Simulation summary

Compound, Space group, Case, Method, Remark, Result, expt.
Zn3InGaO6, R3m, +3% uniaxial strain along [0001], GGA-PBE, doubtful: the differences between the cells may be largely numerical noise or rounding, conduction-band effective mass 0.16 mₑ, unstrained Zn3InGaO6 (R-3m): electron mass 0.2 m_e (Seebeck coefficient against carrier density)
Ta5NbN6, Cm, -, PET-MAD-S 1.6 (machine-learned potential), -, atomic volume 11.5 Å^3/atom, -
CsTe2Se6, R-3m, -, r²SCAN, -, density of states within about 0.4 eV of the Fermi energy 0.468 states/eV per atom, -
TaSe2, -, "2D slab, cell parameters taken from MoSe2", GGA-PBEsol, -, density of states within about 0.2 eV of the Fermi energy 0.900 states/eV per atom, -
cubic CaVO3, Pm-3m, 2.5 GPa, SevenNet-l3i5 (machine-learned potential), -, atomic volume 11.2 Å^3/atom, -
GaS, P-6m2, -, DFT-LDA, -, calculated band gap E_g 1.32 eV, "GaS (beta, hexagonal layered, P63/mmc): band gap 2.62 eV (single crystal, 10 K, optical transmission)"
VGe2Bi, R3m, -, rev-vdW-DF2, -, net spin moment 0.36 Bohr magnetons per atom, -
FePtNi, P3m1, "-1.5% biaxial strain parallel to (0001), zero out-of-plane strain", EAM (force field), -, E_strain 7.462 meV atom⁻¹; ⟨σ_∥⟩ (tension positive) -6.822 GPa, -
low quartz (SiO2), -, under biaxial strain of -1.5% in the (0001) plane, Tersoff (force field), -, E_strain 2.056 meV atom⁻¹; ⟨σ_∥⟩ (tension positive) -1.618 GPa, -
cubic Mg2Si, -, -, r2SCAN+D3(BJ), -, atomic volume 20.7 Å^3/atom, volume 21.34 Å³/atom (diffraction)
CdSnP2, P3m1, +1% [11-20] uniaxial strain, GGA-PBEsol, -, strain averaged over the two transverse directions -0.365 %, -
3R-WSe2, R3m, -, HSE06@PBE, -, calculated min. direct gap 2.110 eV, "WSe2 (2H, P63/mmc): smallest direct gap 1.73 eV"
CaInAs, P63/mmc, -, DFT-LDA, -, min. optical phonon freq. at Γ (imag. as negative) 32.49 cm-1, -
GaSe, -, "2D slab, +1% uniaxial strain along the shortest lattice vector", GGA-PBE, -, valence band maximum below the vacuum level 5.79 eV, -
Mg3Zn3S5Se, P3m1, -2.25% [11-20] uniaxial strain, GGA-PBE, -, calculated min. direct gap 1.642 eV, -
HfTi2, C2/m, -1.2% [001] uniaxial strain, GGA-PBE, -, density of states within about 0.2 eV of the Fermi energy 1.111 states/eV per atom; E_strain 1.150 meV atom⁻¹; uniaxial stress σ (positive in tension) -1.385 GPa, -
Mg2SO4, P2/c, -, GGA-PBE, -, hole effective mass m_h* harmonically averaged over directions 0.595 mₑ, -
CoNiAu2Sn4, P2/m, "+3% biaxial strain in the (100) plane, other dimensions held", r²SCAN, -, density of states within about 0.2 eV of the Fermi energy 0.497 states/eV per atom; E_strain 24.27 meV atom⁻¹; ⟨σ_∥⟩ (tension positive) 6.278 GPa, -
Y2Mn2N3Cl3, P-6m2, -, PBE+U, -, density of states within about 0.2 eV of the Fermi energy 0.189 states/eV per atom; maximum spin magnetic moment on a single atom 4.463 μ_B, -
HfTiSiGe, Pmm2, -, GGA-PBE, -, density ρ 7.984 g cm⁻³; ⟨d_NN⟩ 2.647 Å; unit-cell edge length a 3.766 Å; lattice constant b 7.523 Å; c 4.802 Å; average Hf-site bond length (12 nearest neighbors) 2.934 Å, -
t-Se, -, under biaxial strain of -0.8% in the (0001) plane, optB88-vdW, -, atomic volume 25.9 Å^3/atom, unstrained Se (P3121): volume 26.10 Å³/atom (diffraction)
Zr2HfSnTe8, P2/m, -, MACE-MPA-0 (machine-learned potential), -, min. optical phonon freq. at Γ (imag. as negative) 25.92 cm-1, -
Hf4CN2, I4/mmm, -, SevenNet-0 (machine-learned potential), -, atomic volume 13.7 Å^3/atom, -
CuMnO2, P-1, under biaxial strain of +2.4% in the (100) plane, GGA-PBEsol, -, atomic volume 11.4 Å^3/atom, unstrained CuMnO2 (C2/m): volume 11.38 Å³/atom (diffraction)
Sn3Si5, P3m1, -, revPBE, doubtful: it includes the strain energy of another functional's geometry, ΔH_f 0.22 eV/atom, -
LaKO2, P6_3/mmc, -, WC, -, calculated min. direct gap 1.529 eV, -
VWTaC3, P3m1, -, PET-OMAD-S (machine-learned potential), -, min. optical phonon freq. at Γ (imag. as negative) 85.23 cm-1, -
Sn4C3Ge, P-43m, -, DFT-LDA, -, ΔH_f 0.86 eV/atom, -
NbSnS4, P-6m2, -, DFT-LDA, without LO-TO splitting, highest phonon wavenumber at q = 0 (without LO–TO splitting) 367 cm-1, -
Ag2CdSiSe4, I-4, -, GGA-PBEsol, -, conduction-band effective mass 0.08 mₑ, -
corundum-type Ti2O3, R-3c, -, r2SCAN+rVV10, doubtful, density of states within about 0.2 eV of the Fermi energy 0.366 states/eV per atom, -
Pb2TiHfO6, Amm2, -, PW91, doubtful, conduction-band effective mass 1.06 mₑ, -